Calculated properties

compound, symmetry, system, functional, remark, result, measured
Ti₃TaAl₄, #12, -, HISS, -, density of states within about 0.4 eV of the Fermi energy 0.449 states/eV per atom, -
Ti2TaNbCo12, P4/mmm, "neutral Nb-on-Ti antisite, 32-atom cell", r2SCAN meta-GGA, -, density of states within about 0.4 eV of the Fermi energy 0.925 states/eV per atom, -
TaMoSSe₃, #156, "P_S (next to 3 Mo), substitution level 1/6", r2SCAN meta-GGA, -, density of states within about 0.4 eV of the Fermi energy 0.420 states/eV per atom, -
Ta₂NbIr, #131, -, SOGGA, -, density of states within about 0.4 eV of the Fermi energy 0.636 states/eV per atom, -
Ta₄CuGa, #124, "neutral Cu_Ga, 24-atom supercell", DFT (PBEsol), -, density of states within about 0.4 eV of the Fermi energy 0.754 states/eV per atom, -
C49-titanium disilicide, -, "Ag_Si (12-fold site), substitution level 1/20", DFT (PBEsol), -, density of states within about 0.4 eV of the Fermi energy 0.322 states/eV per atom, -
Hf₂TaS₄Se₂, #164, -, DFT-LDA, -, density of states within about 0.4 eV of the Fermi energy 0.276 states/eV per atom, -
Ti₂TaB₆, #162, -, optB88-vdW, -, density of states within about 0.4 eV of the Fermi energy 0.228 states/eV per atom, -
ScZr₂ZnN, #123, "neutral Oᵢ, 30-atom supercell", TM, -, density of states within about 0.4 eV of the Fermi energy 0.530 states/eV per atom, -
Hf4C2AsS, P-6m2, "Si substituting for As, 1 in 4", r2SCAN meta-GGA, -, density of states within about 0.4 eV of the Fermi energy 0.343 states/eV per atom, -
MnPdNi₄, #216, "neutral Vac_Pd, 24-atom supercell", optB88-vdW, -, density of states within about 0.4 eV of the Fermi energy 1.396 states/eV per atom; electron spin polarization in an energy window around EF -15.98 %; total magnetization of the cell 20.4 μ_B; highest spin magnetic moment among all atomic sites 3.662 μ_B, -
RuCoAl, F-43m, -, HSE06 hybrid DFT, -, density of states within about 0.4 eV of the Fermi energy 0.527 states/eV per atom; electron spin polarization in an energy window around EF -37.84 %; highest spin magnetic moment among all atomic sites 2.154 μ_B, -
MgZnGa, #12, "neutral Vac_Ga, 24-atom supercell", DFT (PBEsol), doubtful: a label or description may not fit the structure that was computed, density of states within about 0.4 eV of the Fermi energy 0.315 states/eV per atom, -
Zr₂Ti₃RuN₆, #12, -, r2SCAN meta-GGA, -, density of states within about 0.4 eV of the Fermi energy 0.535 states/eV per atom, -
NbWCo4, P-3m1, "Zr substituting for Nb, 1 in 6", HISS, -, density of states within about 0.4 eV of the Fermi energy 0.709 states/eV per atom, -
Co₂Pd, #189, "neutral Vac_Co (next to 6 Co and 6 Pd), 36-atom supercell", DFT (PBEsol), -, density of states within about 0.4 eV of the Fermi energy 0.987 states/eV per atom; electron spin polarization in an energy window around EF -69.33 %; total magnetization of the cell 45.43 μ_B; highest spin magnetic moment among all atomic sites 1.909 μ_B, -
Fe₅CoNi₂, #10, well-separated dopants, r2SCAN meta-GGA, -, density of states within about 0.4 eV of the Fermi energy 0.648 states/eV per atom; electron spin polarization in an energy window around EF -57.89 %; total magnetization of the cell 34.77 μ_B; highest spin magnetic moment among all atomic sites 2.942 μ_B; binding energy Eb of the defect pair (negative for attraction) -0.008 eV, -
Pd4In3Al, P4/mmm, "neutral Pd-on-Al antisite, 32-atom cell", DFT (PBEsol), -, density of states within about 0.4 eV of the Fermi energy 0.366 states/eV per atom, -
HfTe, #129, "Mo_Hf, substitution level 1/16", HSE06+D3(BJ), doubtful: it relaxed to a cell whose proportions differ from the given one's by over 8%, density of states within about 0.4 eV of the Fermi energy 0.424 states/eV per atom, -
BaPt₂Ga₂, #129, -, r2SCAN meta-GGA, -, density of states within about 0.4 eV of the Fermi energy 0.498 states/eV per atom, -
gadolinium trihydride, #165, "neutral Vac_Gd, 24-atom supercell", DFT (PBEsol), -, density of states within about 0.4 eV of the Fermi energy 0.094 states/eV per atom; total magnetization of the cell 34.18 μ_B; highest spin magnetic moment among all atomic sites 6.810 μ_B, -
V₅S₄, #87, "C_S, substitution level 1/12", r²SCAN+SOC, -, density of states within about 0.4 eV of the Fermi energy 0.598 states/eV per atom, -
Ta₈Pt, #139, "neutral Hᵢ, 27-atom supercell", TM, -, density of states within about 0.4 eV of the Fermi energy 0.768 states/eV per atom, -
Hf3Ti5Si8, Pm, "neutral Ti vacancy (site 4 of 5), 32-atom cell", DFT (PBEsol), -, density of states within about 0.4 eV of the Fermi energy 0.439 states/eV per atom, -
Zr5Pb3O, P63/mcm, "neutral Pb vacancy, 36-atom cell", r2SCAN meta-GGA, -, density of states within about 0.4 eV of the Fermi energy 0.585 states/eV per atom, -
Zr₆GeSb₂, #157, "neutral Zr_Sb, 27-atom supercell", HISS, -, density of states within about 0.4 eV of the Fermi energy 0.447 states/eV per atom, -
TiWB₂, #38, "neutral Vac_B (site 1 of 2), 28-atom supercell", optB86b-vdW, -, density of states within about 0.4 eV of the Fermi energy 0.304 states/eV per atom, -
Co₃CuS₈, #148, -, r²SCAN+SOC, -, density of states within about 0.4 eV of the Fermi energy 0.562 states/eV per atom, -
ZrPdIn₅, #123, "Cu_Pd, substitution level 1/4", r2SCAN meta-GGA, -, density of states within about 0.4 eV of the Fermi energy 0.456 states/eV per atom, -
GdPd₂Ga₂Si, #65, -, SOGGA, -, density of states within about 0.4 eV of the Fermi energy 0.358 states/eV per atom; electron spin polarization in an energy window around EF -20.86 %; highest spin magnetic moment among all atomic sites 6.796 μ_B; GdPd₂Ga₃–GdPd₂Si₃ mixing energy (P6/mmm endmembers as reference) -23.30 meV per atom, -
Sn₂Si₉C, #156, "neutral Vac_Sn (next to 4 Si), 36-atom supercell", r²SCAN+SOC, -, density of states within about 0.4 eV of the Fermi energy 0.153 states/eV per atom, -
tetragonal nickel chromite, -, -, r2SCAN meta-GGA, -, density of states within about 0.4 eV of the Fermi energy 0.638 states/eV per atom; electron spin polarization in an energy window around EF -18.37 %; highest spin magnetic moment among all atomic sites 2.874 μ_B, "NiCr2O4 (Fddd): ordered moment = 1.83 μB (for Ni, 2 K, neutron powder diffraction)"